DFT results

At the WC level, TaNbP<sub>2</sub> (No. 1) (remark: doubtful: it includes the strain energy of another functional's geometry) shows a ΔE vs. C2 order of -0.248 meV per atom.
At the rev-vdW-DF2 level, WMoTe4 (P-6m2) (-3% biaxial strain in the (0001) plane) shows a calculated band-gap energy of 0.58 eV.
According to GGA-PBE, Ga3AlP2As2 (Cm) (-0.75% uniaxial strain along [001]) has a min. optical phonon freq. at Γ (imag. as negative) of 65.95 cm-1.
According to vdW-DF-cx, TaSnPtS<sub>6</sub> (No. 156) (at 2 GPa) has a mean atomic volume of 19.2 Å³ per atom.
Experiment gives LuAuGe (P63mc) a volume of 19.68 Å³/atom (diffraction). According to SCAN, LuAuGe (No. 186) has a mean atomic volume of 19.3 Å³ per atom.
At the GGA-PBEsol level, LaB2O4Cl (P-1) (at 4 GPa) (remark: doubtful) shows a harmonic average of the effective mass of holes over crystal directions of 1.941 m_e.
According to WC, HfTiSi<sub>2</sub> (No. 31) (+2% strain along [100], no Poisson relaxation) has a calculated band-gap energy of 0.00 eV.
According to PW91, Cu<sub>2</sub>SSe (No. 156) has a mean atomic volume of 18.8 Å³ per atom.